Simulation summary

crystal; symmetry; system; functional; remark; result; experiment
AlAsB5P5; P3m1, #156; +3% [11-20] uniaxial strain, lateral dimensions fixed; HSE06; doubtful; computed band gap 0.32 eV; -
AgBr2ClCs; I4/mmm, #139; -; TASK; -; "optical reflectivity at a wavelength of 589 nm 23.72 %; 589 nm refractive index 0.939; imaginary part of the refractive index at 589 nm 1.079; 193 nm refractive index 1.786; imaginary part of the refractive index at 193 nm 0.244"; -
GaIn4N6Sc; Pmm2, #25; -; r2SCAN; -; mh* (harmonic average over directions) 0.312 mₑ; -
AgAlY; P63/mmc, #194; -; PBEsol; -; cell volume per atom 20.9 Å3/atom; -
Ba2Fe2LiN3; C2/c, #15; -; HSE06; -; computed band gap 1.81 eV; -
NaYPo2; R-3m; -; TM; -; mh* (harmonic average over directions) 0.240 mₑ; -
AlNbW2; I41/amd, #141; -; r2SCAN+SOC; -; "DOS near EF (about ±0.4 eV) 0.733 states/eV per atom; relative energy vs. I4/mmm ordering -14.00 meV/atom"; -
Ag2CoCu; P4/mmm, #123; -; SevenNet-0 (machine-learned potential); -; cell volume per atom 14.7 Å3/atom; -
CaCl6Li2Mg; R3, #146; -; SevenNet-l3i5 (machine-learned potential); without LO-TO splitting; highest phonon wavenumber at q = 0 (without LO–TO splitting) 293 cm^-1; -
ordered Hg0.75Mg0.25S; Amm2, #38; -; PBEsol; -; lowest zone-center optical phonon frequency (negative if imaginary) 17.73 cm^-1; -
Al8Ir; I4/mmm, #139; 5 GPa; PET-OMat-S (machine-learned potential); -; cell volume per atom 14.9 Å3/atom; -
Ti2AuAg; I4/mmm; -; EAM (force field); without LO-TO splitting; highest phonon wavenumber at q = 0 (without LO–TO splitting) 235 cm^-1; -
GeNiO3; R-3, #148; -; r2SCAN; -; electron effective mass m* 2.82 mₑ; -
BaPbSn2O6; Pmm2; -4.5% biaxial strain in the (010) plane; TPSS; doubtful; mh* (harmonic average over directions) 0.910 mₑ; -
Ga4Nb3Ti; Pmm2, #25; -; vdW-DF3-opt1; -; cell volume per atom 16.1 Å3/atom; -
In3Ni4Ti; I4/mmm, #139; using the TiRh4In3 cell parameters; PBEsol; -; DOS near EF (about ±0.2 eV) 0.619 states/eV per atom; -
Ni2Rh3; R-3m, #166; -; r2SCAN; -; formation enthalpy 0.06 eV per atom; -
Al3P2Sb; Immm, #71; using the Al3As2Sb cell parameters; PBEsol; -; DOS near EF (about ±0.2 eV) 0.294 states/eV per atom; -
ordered SnSe0.5Te0.5; -; nanosheet, in-plane strain: +1%, biaxial; r2SCAN; -; computed band gap 1.23 eV; -
Bi2CoLa4; P21/m, #11; -; SevenNet-l3i5 (machine-learned potential); doubtful: it relaxed to a cell whose proportions differ from the given one's by over 8%; Debye temperature (elastic) 144.5 K; -
VTe2; P63mc; -; r2SCAN+rVV10; -; cell volume per atom 26.4 Å3/atom; VTe2 (C2/m): volume = 24.47 Å³/atom (diffraction)
HgKRbTe; F-43m, #216; -; PET-MAD-S 1.6 (machine-learned potential); -; formation enthalpy -0.90 eV per atom; -
Li7O6Ta; R3, #146; -0.5% (10-10) biaxial strain; r2SCAN-L; doubtful; electron effective mass m* 2.70 mₑ; -
RuAgCo2Al4; I4/mmm; -; r2SCAN; -; formation enthalpy -0.44 eV per atom; -